With DFT (r2SCAN), we obtain for Pb3Cd3SSe5 (space group P3m1) a volume of 25.6 Å³ per atom.
With hybrid DFT (HSE06), we obtain for tetragonal C7Si (space group P-4m2) a theoretical smallest direct gap of 3.500 eV.
Calculations on rhombohedral Bi2ScKO6 (space group R3) with hybrid DFT (HSE06) yield a theoretical band gap of 1.54 eV.
With DFT (PBEsol), we obtain for trigonal Hg7MgS4Se4 (space group P3m1) a volume of 26.9 Å³ per atom.
Calculations on monoclinic V2FeS6 (space group C2/m) (uniaxial strain ∥ [010]: +1%) with r2SCAN+D3(BJ) yield a density of states within about 0.2 eV of the Fermi level of 0.333 states/eV per atom, an energy relative to the unstrained cell of 0.503 meV/atom and a uniaxial stress, positive in tension of 0.934 GPa.
With PET-OMat-S (machine-learned potential), we obtain for rhombohedral Ga5InB2Sb8 (space group R3m) (remark: without LO-TO splitting) a top optical phonon of 517 cm⁻¹.
With PET-OMAD-S (machine-learned potential), we obtain for trigonal ZnHgCd4Se6 (space group P3m1) a lowest optical phonon at the zone centre (negative if imaginary) of 18.47 cm⁻¹.
Calculations on monoclinic Ti2TaS2Se4 (space group Cm) (biaxially strained by -1% in the (001) plane) with BEEF-vdW yield a density of states within about 0.2 eV of the Fermi level of 0.441 states/eV per atom.
With HSEsol, we obtain for monoclinic Ga4PdCo2Ir (space group C2/m) (R-3m ordering) a density of states within about 0.4 eV of the Fermi level of 0.246 states/eV per atom, a spin polarisation near the Fermi level of -2.25 % and a largest spin moment on one atom of 1.615 μB.
With DFT (PBEsol), we obtain for rhombohedral WZr6 (space group R-3) an energy of formation of 0.06 eV per atom.
With DFT (r2SCAN), we obtain for rhombohedral Ga2Ti5N3 (space group R-3m) (at 2 GPa) a density of states within about 0.2 eV of the Fermi level of 0.500 states/eV per atom.
With PET-OMat-S (machine-learned potential), we obtain for trigonal AlHgCsCl6 (space group P312) a volume of 33.4 Å³ per atom.
Calculations on orthorhombic CdK2Ge (space group Cmcm) with hybrid DFT (HSE06) yield a volume of 34.5 Å³ per atom.
Calculations on triclinic C16H4Cl4N4 (space group P-1) (at 1 GPa) with HSE06+D3 yield a volume of 12.2 Å³ per atom. In the lab, C16H4Cl4N4 (P-1) at ambient pressure shows a volume of 12.89 Å³/atom (296 K, diffraction).
Calculations on monoclinic SnVSe3Te (space group Cm) with PBEsol+DMFT yield a largest lasting moment of a d shell in the paramagnet of 1.285 μB, a largest instantaneous moment of a d shell of 2.156 μB and a mass enhancement of the quasiparticles of 2.121.
Calculations on orthorhombic lithium orthotantalate (Li3TaO4) (space group Pmn21) (at 2.5 GPa) with DFT (r2SCAN) yield a hole mass (harmonic mean over directions) of 2.141 m_e.